Simulation summary

We ran SCAN+rVV10 on GeSiS2Se2 [C2] and found that its ΔH_f is -0.5 eV/atom. When Ag3Sb11 [Cm, No. 8] is calculated with PET-OMat-S (machine-learned potential), the atomic volume is 34 Å³/atom. We ran HSE06 on PbCsCl3 [Cmcm, No. 63] and found that its calculated E_g is 4.2 eV. When AlAgS2 [P3m1, No. 156] (-1.6% biaxial strain in the (11-20) plane) is calculated with WC, the atomic volume is 18 Å³/atom. In the lab, unstrained AlAgS2 (P3m1) shows a volume of 18.14 Å³/atom (diffraction). We ran mTASK on BaSrCdB2O6 [Cm] and found that its electron effective mass m* is 0.51 m₀. When In4PdNi3 [Im-3m, No. 229] is calculated with r²SCAN, the minimum optical phonon frequency ω_min at the Γ point (imaginary modes negative) is 52.27 cm^-1. When VMgO2 [C2/m, No. 12] is calculated with HSE06, the highest spin moment of any atom is 2.348 μ_B. We ran GGA-PBEsol on LiAu3Y4 [P4/mmm, No. 123] and found that its DOS within ~0.2 eV of E_F is 0.689 states/eV per atom. When CuTa5 [P4/mmm, No. 123] is calculated with r²SCAN, the DOS within ~0.2 eV of E_F is 1.012 states/eV per atom, the polarization-averaged intraband plasma energy is 5.650 eV, the ħω_p,ab is 6.383 eV, the unscreened plasma frequency along c is 3.781 eV, the (ρλ)_avg over directions is 7.498 10⁻¹⁶ Ω m² and the ρ_0λ within the basal plane is 5.922 10⁻¹⁶ Ω m². When PtSnO4 [Cmmm, No. 65] is calculated with HSE06, the calculated E_g is 1.4 eV. We ran r2SCAN+D3(BJ) on SrPdF6 [Fm-3m] (remark: without LO-TO splitting) and found that its top zone-centre optical mode is 624 cm^-1. When InAsO4 [I41/amd] is calculated with r2SCAN+D4, the electron effective mass m* is 0.25 m₀. When Cu2MgSrGe2 [P-3m1, No. 164] (on the lattice of SrMgZn2Ge2) is calculated with SCAN, the DOS within ~0.2 eV of E_F is 0.451 states/eV per atom. When PdCoMn4Mo6 [I4/mmm, No. 139] (on the lattice of V6Mn4CoPd) is calculated with r²SCAN (remark: doubtful: the cells may be in different spin or electronic states, so their differences needn't come from the stated change), the minimum optical phonon frequency ω_min at the Γ point (imaginary modes negative) is -101.3 cm^-1. When AlGeO3 [P-31m, No. 162] is calculated with LDA, the ΔH_f is -2.6 eV/atom. We ran SevenNet-l3i5 (machine-learned potential) on D019 SnNi3 (+1.6% biaxial strain in the (10-10) plane, other dimensions held) and found that its energy difference ΔE with respect to the unstrained lattice is 6.870 meV atom⁻¹ and its mean biaxial stress (tension positive) is 5.095 GPa. We ran r²SCAN on InHgCsI6 [P312, No. 149] and found that its ΔH_f is -0.9 eV/atom. We ran GGA-PBEsol on AlIn3Sc3N7 [R3m, No. 160] and found that its C13 is 98.73 GPa, its C33 is 408.4 GPa, its C44 is 112.9 GPa, its Voigt-Reuss-Hill Poisson ratio ν_VRH is 0.242, its aggregate compressional wave velocity V_P is 7.663 km s⁻¹ and its v_t (polycrystal) is 4.471 km s⁻¹. When Ti2NbPd [Fm-3m] is calculated with HISS+SOC, the atomic volume is 16 Å³/atom. When ordered Ir3Si0.5Ge0.5 [I-42m, No. 121] is calculated with r²SCAN, the atomic volume is 14 Å³/atom. When SnAu2MgCa [I-4m2, No. 119] is calculated with GGA-PBEsol, the C33 is 116.4 GPa, the C44 is 17.03 GPa and the Voigt-Reuss-Hill Poisson ratio ν_VRH is 0.411. We ran r2SCAN+D3(BJ) on ZnGeO3 [C2/c, No. 15] and found that its direction-averaged optical dielectric constant is 3.728 and its isotropically averaged refractive index n(λ → ∞) is 1.931. We ran HISS on MnSiO3 [R-3] and found that its calculated lowest direct bandgap is 6.778 eV and its highest spin moment of any atom is 4.349 μ_B. We ran GGA-PBEsol on RbSrAs [P4/nmm] and found that its atomic volume is 38 Å³/atom. When AgRb3Te [P63/m, No. 176] is calculated with HSE12s (remark: doubtful), the DOS within ~0.2 eV of E_F is 0.400 states/eV per atom. We ran GGA-PBEsol on NbNa3S2Se2 [Fmm2, No. 42] (remark: without LO-TO splitting) and found that its top zone-centre optical mode is 426 cm^-1. When RuO2 [P42/mnm, No. 136] is calculated with r2SCAN+D3(BJ), the atomic volume is 10 Å³/atom. In the lab, RuO2 (P42/mnm) shows a volume of 10.46 Å³/atom (diffraction). We ran rVV10 on ordered Sn0.5Ge0.5S0.5Se1.5 [P3m1, No. 156] (remark: doubtful: differences from other cells or methods may come from unequal k-meshes, smearings or other settings) and found that its minimum optical phonon frequency ω_min at the Γ point (imaginary modes negative) is 25.52 cm^-1. We ran r²SCAN on c-BN (-1.2% uniaxial strain along [001]) (remark: without LO-TO splitting) and found that its top zone-centre optical mode is 1056 cm^-1. In the lab, unstrained BN (zinc blende (cubic), F-43m) shows a highest zone-centre phonon of 1056 cm⁻¹ (Raman scattering). We ran r²SCAN on Mn5As [Cmmm, No. 65] (on the lattice of Co5As) (remark: doubtful) and found that its DOS within ~0.2 eV of E_F is 0.571 states/eV per atom, its DOS spin polarization near E_F is -7.90 % and its highest spin moment of any atom is 2.656 μ_B. When Mo2B [P-31m, No. 162] is calculated with LAK, the DOS within ~0.4 eV of E_F is 0.484 states/eV per atom. We ran r²SCAN on L12 Al3Ti [Pm-3m, No. 221] (+1% biaxial strain in the (001) plane) (remark: without LO-TO splitting) and found that its top zone-centre optical mode is 355 cm^-1.